CoAsS in Pmn21, +1.2% shear strain between [010] and [001] by CHGNet 0.3.0 (machine-learned potential) => wavenumber of the lowest-lying optical phonon at the Brillouin zone centre (negative if imaginary) 96.99 cm-1
B$_{3}$N$_{2}$P in I$\bar{4}$m2, tetragonal, at 5 gigapascals by PET-OMat-S (machine-learned potential) => directionally averaged lattice thermal conductivity κ$_{L}$ at 300 K 184.7 W m⁻¹ K⁻¹, lattice thermal conductivity perpendicular to the c axis at 300 K 214.9 W m⁻¹ K⁻¹, direction-averaged lattice contribution to the thermal conductivity at 300 K with every element isotopically pure 203.9 W m⁻¹ K⁻¹
Pb$_{5}$Se$_{3}$Te$_{2}$ in Immm, orthorhombic, at 4 gigapascals by DFT-r2SCAN => wavenumber of the lowest-lying optical phonon at the Brillouin zone centre (negative if imaginary) 16.01 cm-1
SrCuIrGe2 in I-4m2 by DFT-PBEsol => average DOS within approximately ±0.2 eV of the Fermi level 0.514 states/eV per atom, arithmetic mean of the Voigt and Reuss shear moduli 37.32 GPa, E$_{Hill}$ 98.45 GPa, elastic stiffness constant C$_{11}$ 156.3 GPa, elastic stiffness constant C$_{12}$ 50.26 GPa, elastic stiffness constant C$_{13}$ 70.34 GPa
BeCu$_{2}$BrCl$_{3}$ in Cm, monoclinic by DFT-PBEsol => bulk elastic modulus 33 GPa
ScBiS3 in R3c, +1.6% uniaxial strain along [1-100] by DFT-HSE06 => wavenumber of the lowest-lying optical phonon at the Brillouin zone centre (negative if imaginary) 41.85 cm-1
Mg$_{2}$HgZn$_{2}$S$_{5}$ in I$\bar{4}$m2, tetragonal, at 1.5 gigapascals by DFT-HSE06 => theoretical direct band gap 2.647 eV
SrClBr in P4/nmm by DFT-PBEsol => wavenumber of the lowest-lying optical phonon at the Brillouin zone centre (negative if imaginary) 51.72 cm-1, directionally averaged lattice thermal conductivity κ$_{L}$ at 300 K 1.560 W m⁻¹ K⁻¹, lattice thermal conductivity perpendicular to the c axis at 300 K 1.619 W m⁻¹ K⁻¹, c-axis lattice thermal conductivity at 300 K 1.442 W m⁻¹ K⁻¹, direction-averaged lattice contribution to the thermal conductivity at 300 K with every element isotopically pure 1.564 W m⁻¹ K⁻¹
3R-WS2 in R3m, +6.75% shear strain between [11-20] and [0001] by vdW-DF-cx => wavenumber of the lowest-lying optical phonon at the Brillouin zone centre (negative if imaginary) 292.0 cm-1
Sn2SiC3 in Imm2 by DFT-PBEsol => formation enthalpy 0.5 eV atom⁻¹
KAs4O6Cl in P6/mmm by PET-MAD-S 1.6 (machine-learned potential) => cell volume per atom 18 Å³/atom [observed: volume 17.68 Å³/atom (diffraction)]
A-type lanthana, +1.2% [0001]/[11$\bar{2}$0] shear strain by PET-MAD-S 1.6+D3(BJ) (machine-learned potential) => E$_{strain}$ 0.388 meV/atom, shearing stress 0.642 GPa
Pb2Ge7Si3 in P3m1 by DFT-PBEsol => average DOS within approximately ±0.4 eV of the Fermi level 0.188 states/eV per atom
Na$_{2}$PbSb$_{2}$ in Ibam, orthorhombic by HISS => cell volume per atom 35 Å³/atom
Hf$_{2}$Nb$_{2}$Zn in I4/mmm, tetragonal by MACE-MPA-0 (machine-learned potential) => cell volume per atom 19 Å³/atom
ScSi$_{2}$NbO$_{8}$ in I$\bar{4}$m2, tetragonal by DFT-r2SCAN (remark: without LO-TO splitting) => highest optical phonon frequency at Γ 1046 cm-1
Na4Au2PAs in Amm2 by DFT-r2SCAN (remark: without LO-TO splitting) => highest optical phonon frequency at Γ 327 cm-1
Ga2B3As3Sb2 in Imm2, at 16 GPa by DFT-HSE06 => theoretical energy gap 0.0 eV
Li2RbPSeS3 in Cm by DFT-PBEsol => cell volume per atom 23 Å³/atom
Mg$_{2}$La$_{2}$Ag$_{3}$AuIn$_{2}$ in C2, monoclinic by SevenNet-0 (machine-learned potential) => formation enthalpy -0.4 eV atom⁻¹
Na2PtI6 in R-3 by r2SCAN+D3(BJ) => a-axis lattice constant 7.562 Å, unit-cell edge length c 19.03 Å, theoretical density 5.300 g/cc, average nearest-neighbor distance ⟨d$_{NN}$⟩ 2.803 Å, mean I NN distance 2.701 Å
NaCuSe in Cmcm, at 4 GPa by DFT-PBEsol => cell volume per atom 19 Å³/atom [observed: NaCuSe (P4/nmm) at ambient pressure: volume 19.11 Å³/atom (diffraction)]
RbInSbH in P3m1, trigonal, at the lattice parameters of RbGaSbH by HSEsol => theoretical direct band gap 1.806 eV
rock-salt quicklime in Fm$\bar{3}$m, cubic, -1.6% axial strain in the [110] direction by DFT-HSE06 => theoretical direct band gap 5.684 eV [observed: unstrained CaO (NaCl structure, Fm-3m): smallest direct gap 6.88 eV (2 K, at X)]
LaSc$_{3}$ in Cmmm, orthorhombic by DFT-r2SCAN => bulk elastic modulus 42 GPa
Ta$_{2}$Nb$_{2}$CN$_{3}$ in Pmm2, orthorhombic by PET-OMat-S (machine-learned potential) (remark: without LO-TO splitting) => highest optical phonon frequency at Γ 626 cm-1
NbAsS in Immm, +1.5% uniaxial strain along [001] by DFT-HSE06 => cell volume per atom 17 Å³/atom
TiIrRhPt in Pmmm, orthorhombic by HSEsol => cell volume per atom 14 Å³/atom
Sr$_{2}$P in Pnnm, orthorhombic by PET-OMat-S (machine-learned potential) => cell volume per atom 38 Å³/atom
NbZr$_{2}$C in Cmcm, orthorhombic, (010)-plane biaxial strain: +3%, cell clamped out of plane by DFT-HSE06 (remark: without LO-TO splitting) => highest optical phonon frequency at Γ 470 cm-1
BeZn$_{5}$Te$_{6}$ in P3m1, trigonal by DFT-r2SCAN (remark: doubtful) => directionally averaged lattice thermal conductivity κ$_{L}$ at 300 K 15.47 W m⁻¹ K⁻¹, lattice thermal conductivity perpendicular to the c axis at 300 K 16.71 W m⁻¹ K⁻¹, direction-averaged lattice contribution to the thermal conductivity at 300 K with every element isotopically pure 16.08 W m⁻¹ K⁻¹
A15 trivanadium silicide in Pm$\bar{3}$n, cubic, -1% axial strain in the [110] direction by PET-MAD-S 1.6 (machine-learned potential) => E$_{strain}$ 0.910 meV/atom, longitudinal stress in uniaxial tension (+) or compression (−) -2.231 GPa